When triclinic Cs2Sb2OTe3 in P1 is calculated with r2SCAN meta-GGA (remark: doubtful: differences from other cells or methods may come from unequal k-meshes, smearings or other settings), the average high-frequency dielectric constant is 6.058. We ran AK13 on monoclinic SrCaMgS3 in C2/c and found that its direction-averaged hole mass mh (harmonic mean) is 0.803 m0. When tetragonal Zn2SbBr in P-4m2 is calculated with PET-OMAD-S (machine-learned potential), the single-crystal elastic constant C44 is 20.77 GPa, the ν_VRH is 0.275, the vL (polycrystal) is 3.351 km s⁻¹, the polycrystalline transverse sound velocity is 1.867 km s⁻¹ and the Debye characteristic temperature from elastic data is 205.4 K. When tetragonal BaSiN2 in I-42d (+0.8% isotropic strain within the (110) plane) is calculated with HSE06 hybrid DFT, the cell volume per atom is 14 Å³/atom. In experiments on unstrained BaSiN2 (Cmce), the volume is 15.09 Å³/atom (150 K, diffraction).